CaCd2ZnO4 (P3m1) by PET-OMat-S (machine-learned potential) → volume 16.1 Å³/atom
tetragonal LaScIn₆ (P4/mmm), biaxial ε_∥ = +1.2%, (001) plane by SevenNet-l3i5 (machine-learned potential) → volume 25.5 Å³/atom
cubic WO₃, uniaxial strain ∥ [001]: -2% by PBEsol → volume 13.6 Å³/atom [measured: unstrained WO3 (P21/c): volume = 13.24 Å³/atom (diffraction)]
orthorhombic ordered HfSn₀.₅Si₀.₂₅Ge₀.₂₅O₄ (Pmmm), uniaxial strain ∥ [010]: -0.5% by PBE → volume 11.8 Å³/atom
tetragonal ordered InP₀.₂As₀.₈ (I4̄), biaxial ε_∥ = +2%, (001) plane by GFN1-xTB (tight binding) → volume 28.1 Å³/atom
Ca4AlBi (P4mm) by PBE → volume 33.3 Å³/atom
orthorhombic NbZr₂TiO₈ (C222) by PBEsol → volume 13.2 Å³/atom
monoclinic ordered GaP₀.₂₅As₀.₇₅ (Pm), at p = 1 GPa by GFN1-xTB (tight binding) → volume 23.2 Å³/atom
CSi5 (P-6m2), -0.5% biaxial strain in the (0001) plane by GFN1-xTB (tight binding) → volume 18.1 Å³/atom
anatase (TiO₂) by PBE → volume 11.7 Å³/atom [measured: volume = 11.36 Å³/atom (diffraction)]
Y3InN4 (R-3m), at 20 GPa by PBEsol → volume 12.6 Å³/atom
orthorhombic HfTa₃Si₄ (Pmma), at p = 3 GPa by LDA → volume 15.3 Å³/atom
orthorhombic CoNiF₄ (Cmmm), biaxial ε_∥ = +3.6%, (001) plane by MACE-MPA-0 (machine-learned potential) → volume 12.4 Å³/atom
quaternary Heusler MnCoNiSn (F-43m) by SevenNet-l3i5 (machine-learned potential) → volume 13.7 Å³/atom
D019 Ti3Sn (P63/mmc) by PBEsol → volume 17.3 Å³/atom
trigonal Pb₃S₂Se (P3̄m1), biaxial ε_∥ = -3%, (0001) plane by PBEsol → volume 25.8 Å³/atom
rhombohedral CeBi₂FeO₆ (R3), at p = 20 GPa by PBEsol → volume 11.8 Å³/atom
InB3P4 (P-43m), +0.8% uniaxial strain along [111] by GFN1-xTB (tight binding) → volume 15.6 Å³/atom
tetragonal ordered PbHf₀.₅Ti₀.₅O₃ (P4mm) by r2SCAN → volume 13.5 Å³/atom
orthorhombic HgCoVO₄ (Cmcm) by PBE+U → volume 13.0 Å³/atom
TaVO5 (Pm) by PBE+U → volume 13.0 Å³/atom [measured: TaVO5 (Pnma): volume = 16.19 Å³/atom (diffraction)]
rhombohedral Li₈PbO₆ (R3̄) by PET-MAD-S 1.6+D3(BJ) (machine-learned potential) → volume 9.0 Å³/atom [measured: volume = 9.24 Å³/atom (diffraction)]
cubic CsO4Cl (F-43m) by RPBE → volume 25.3 Å³/atom [measured: volume = 21.01 Å³/atom (diffraction)]
monoclinic PtIr₃GeSi₃ (Pm) by PBEsol → volume 14.6 Å³/atom